Calculated properties

PBEsol run on ZrNb3Al2C2 [P3m1] finished: B_0 = 168 GPa
PET-MAD-S 1.6 (machine-learned potential) run on Cu5Au3In [Imm2] finished: Hill shear modulus = 31.99 GPa, isotropic Young's modulus in the Voigt–Reuss–Hill (VRH) scheme = 88.23 GPa, frequency of the highest optical mode at Γ in the computed cell = 178.2 cm-1, Cu8In–Au8In mixing energy (I4/mmm endmembers as reference) = -18.96 meV atom⁻¹, ν_VRH = 0.379, polycrystalline P-wave velocity = 3.572 km s⁻¹
PBEsol run on CuIn5 [I4/mcm], Pt substituting for Cu, 1 in 4 (remark: doubtful) finished: substitutional energy = -1.49 eV
MS1 run on kagome-staircase nickel orthovanadate, Zr_{V} defect, 1 out of 4 finished: calculated largest gap near E_F = 1.127 eV, calculated E_gap (HOMO-LUMO) = 0.000 eV; vs expt.: undoped Ni3V2O8 (Kagome staircase, Cmce): band gap 2.29 eV (single crystal, 300 K, optical absorption)